{"compound": "GaYCu2Se4", "space_group": "I-42m, #121", "system": "same cell size and shape as Cu2InGaSe4", "method": "r2SCAN", "mean nearest-neighbor separation [Å]": 2.437, "average distance from the Y site to its 4 nearest neighbors [Å]": 2.706}
{"compound": "Rb2TeBr5Cl", "space_group": "I4, #79", "method": "PBEsol", "effective mass of electrons [mₑ]": 0.46}
{"compound": "B4PSb3", "space_group": "R3m, #160", "method": "HSE06", "volume [A^3/atom]": 16.3}
{"compound": "Pd2YBaP2", "space_group": "P-3m1, #164", "method": "HSE06", "volume [A^3/atom]": 21.3}
{"compound": "FeCrTa2", "space_group": "Fm-3m, #225", "system": "biaxial ε∥ = +3%, (001) plane", "method": "TM", "DOS within ~0.2 eV of EF [states/eV per atom]": 0.384, "average Fermi velocity [10⁵ m/s]": 3.209, "strain energy [meV atom⁻¹]": 40.50, "average in-plane normal stress (+ tensile, − compressive) [GPa]": 14.51}
{"compound": "TiZr2HfO8", "space_group": "I-42m, #121", "method": "r2SCAN", "remark": "without LO-TO splitting", "highest Γ-point phonon frequency [1/cm]": 751}
{"compound": "scheelite-type scandium vanadate", "space_group": "I41/a, #88", "method": "GAM", "volume [A^3/atom]": 10.9, "measured": "ScVO4 (I41/amd): volume 11.72 Å³/atom (diffraction)"}
{"compound": "tetragonal lanthanum vanadate", "space_group": "I41/amd, #141", "method": "DD-r2SCANH", "calculated direct gap Eg,dir [eV]": 5.710}
{"compound": "Al4CuIr2", "space_group": "R-3m, #166", "method": "PET-OMAD-S (machine-learned potential)", "formation energy from the elements [eV per atom]": -0.66}
{"compound": "ordered InP0.8Sb0.2", "space_group": "Cm, #8", "method": "PBEsol", "lowest zone-center optical phonon frequency (negative if imaginary) [1/cm]": 39.79}
{"compound": "GaRhRuZr", "space_group": "F-43m, #216", "method": "HSEsol", "lowest zone-center optical phonon frequency (negative if imaginary) [1/cm]": 189.0}
{"compound": "CuRuLaB2", "space_group": "I-4m2, #119", "method": "PBEsol+DMFT", "maximum long-time d-shell magnetic moment in the paramagnetic phase [μB]": 0.079, "largest instantaneous d-shell moment m_inst [μB]": 1.490, "effective mass enhancement": 1.029}